1. Ru3S5F2 (P21): r2SCAN+rVV10 volume 15 Å³ per atom
2. Sc<sub>3</sub>WN<sub>5</sub> (R-3m): r2SCAN meta-GGA volume 13 Å³ per atom
3. Cs<sub>8</sub>AuTl<sub>5</sub>In<sub>6</sub> (R-3c): r2SCAN+rVV10 volume 43 Å³ per atom
4. LiGdHfO<sub>4</sub> (C2/m): r2SCAN meta-GGA volume 13 Å³ per atom
5. Cs<sub>8</sub>AuTl<sub>6</sub>In<sub>5</sub> (R-3): r2SCAN+rVV10 volume 43 Å³ per atom
6. Mn<sub>2</sub>Al<sub>9</sub> (P2<sub>1</sub>/c): r2SCAN meta-GGA volume 15 Å³ per atom
7. spinel zinc chromite: r2SCAN+U volume 10 Å³ per atom [experiment: volume 10.32 Å³/atom (298 K, diffraction)]
8. Co8Ni6Pd3Cu11 (P4/mmm): r2SCAN meta-GGA volume 11 Å³ per atom
9. CrNb12O8 (P4/mmm): r2SCAN meta-GGA volume 14 Å³ per atom
10. Pb2ScRuO6 (C2/m): r2SCAN meta-GGA volume 13 Å³ per atom
11. Ta<sub>2</sub>NbMn<sub>3</sub> (P-3m1): r2SCAN meta-GGA volume 14 Å³ per atom
12. Cu<sub>3</sub>WSe<sub>5</sub> (Cm): r2SCAN+rVV10 volume 20 Å³ per atom